Simulation summary

SevenNet-l3i5 (machine-learned potential) predicts that orthorhombic Cr2HfZrN4 in Cmmm (-4.5% equibiaxial strain in (001)) has a cell volume per atom of 10.3 Å³/atom.
PET-OMAD-S (machine-learned potential) predicts that trigonal ScInGaN3 in P3m1 has a GH of 93.50 GPa, a polycrystalline Young's modulus (Hill) of 241.7 GPa, a C11 of 342.1 GPa, a C12 of 149.3 GPa, a C13 of 98.07 GPa and a C33 of 371.7 GPa.
PBE+U predicts that triclinic Li6MnV2F18 in P1 has a formation enthalpy of -3.07 eV/atom.
SevenNet-0 (machine-learned potential) gives MnFeCo3Ni3 in P-4m2 a bulk modulus B of 126 GPa.
GGA-PBEsol gives rhombohedral LaFeO3 (at a pressure of 2 GPa) a directional harmonic mean hole mass ⟨1/mh*⟩⁻¹ of 0.504 m_e and a highest spin moment of any atom of 3.638 μB. Experimentally, LaFeO3 (orthorhombic perovskite, Pnma) at ambient pressure has an ordered moment of 4.4 μB (for Fe, neutron diffraction).
MACE-MPA-0 (machine-learned potential) predicts that hexagonal Sc6CoTe2 in P-62m has a formation enthalpy of -0.67 eV/atom.
PET-OMat-S (machine-learned potential) gives β-quartz GeO2 (at a pressure of 3 GPa) a cell volume per atom of 16.2 Å³/atom. In experiments on GeO2 (P42/mnm) at ambient pressure, the volume is 9.22 Å³/atom (diffraction).
SCAN gives monoclinic Cd2SSe in C2 (remark: doubtful: it includes the strain energy of another functional's geometry) a formation enthalpy of -0.73 eV/atom.
mBJ predicts that rhombohedral Bi2Te3 in R-3m (+2% (0001) biaxial strain, out-of-plane dimension fixed) has a computed lowest direct band-gap energy E_dir of 0.492 eV. Experiment gives unstrained Bi2Te3 (R-3m) a smallest direct gap of 0.18 eV.
MACE-MPA-0 (machine-learned potential) gives tetragonal SrCaHf2O6 in P4/mmm a formation enthalpy of -3.46 eV/atom.
PBE+D3(BJ) gives trigonal Pt3S2Se4 in P-3m1 (+1.5% strain along [11-20], no Poisson relaxation) (remark: doubtful) an average DOS within approximately ±0.2 eV of the Fermi level of 0.180 states/eV per atom.
MACE-MPA-0 (machine-learned potential) predicts that MoSi2-type Au2Al in I4/mmm has a lowest optical phonon frequency at Γ (imaginary shown as negative) of 84.34 cm^-1.
PW91+U predicts that tetragonal W3MoO12 in P4 (-2% equibiaxial strain in (001)) (remark: doubtful) has a CBM effective mass of 0.30 m_e.
DFT-LDA gives rhombohedral ScAl3O6 in R3 (remark: doubtful) a directional harmonic mean hole mass ⟨1/mh*⟩⁻¹ of 1.075 m_e.
HSE06@PBE gives K2NiF4-type Sr2ZrO4 (+2.4% (001) biaxial strain, out-of-plane dimension fixed) a computed lowest direct band-gap energy E_dir of 5.197 eV.
GGA-PBEsol gives Pb2ZrHfO6 in P4mm (on the lattice of Pb2ZrTiO6) a computed lowest direct band-gap energy E_dir of 2.717 eV.
PET-MAD-S 1.6 (machine-learned potential) predicts that AlSc2Ga3N6 in P3m1 has a GH of 138.2 GPa, a polycrystalline Young's modulus (Hill) of 347.4 GPa, a C11 of 473.8 GPa, a C12 of 148.5 GPa, a C13 of 97.37 GPa and a C33 of 511.6 GPa.
r²SCAN predicts that orthorhombic La2ScTaO7 in Cmmm (same cell size and shape as La2LuTaO7) has a CBM effective mass of 1.87 m_e.
GGA-PBE gives zinc-blende GaN in F-43m (+2.25% uniaxial strain along [111], other dimensions held) a lowest optical phonon frequency at Γ (imaginary shown as negative) of 483.2 cm^-1, an average electronic part of the relative permittivity of 6.347 and a long-wavelength refractive index n∞ averaged over polarisation directions of 2.519. In the lab, unstrained GaN (zinc blende, F-43m) shows an electronic permittivity of 5.35 (single crystal, 300 K) and a refractive index of 2.3 (infrared).
GGA-PBEsol gives monoclinic Hf2V2CN3 in C2/m (+3% equibiaxial strain in (100)) an average DOS within approximately ±0.2 eV of the Fermi level of 0.567 states/eV per atom, a total energy per atom referenced to zero strain of 29.17 meV per atom and an average in-plane stress (tensile positive) of 14.61 GPa.
PET-OMat-S+D3(BJ) (machine-learned potential) predicts that rhombohedral Al4AsSb3 in R3m has a lowest optical phonon frequency at Γ (imaginary shown as negative) of 39.58 cm^-1.
PET-OMat-S (machine-learned potential) gives orthorhombic NiZnSn8 in C222 a formation enthalpy of -0.03 eV/atom.
PET-MAD-S 1.6+D3(BJ) (machine-learned potential) predicts that rhombohedral Al2ScInN4 in R3m has a GH of 150.7 GPa, a polycrystalline Young's modulus (Hill) of 372.4 GPa, a C11 of 460.1 GPa, a C12 of 153.4 GPa, a C13 of 90.10 GPa and a C33 of 524.6 GPa.
r²SCAN predicts that hexagonal WMo3S8 in P-6m2 has a directional harmonic mean hole mass ⟨1/mh*⟩⁻¹ of 0.686 m_e.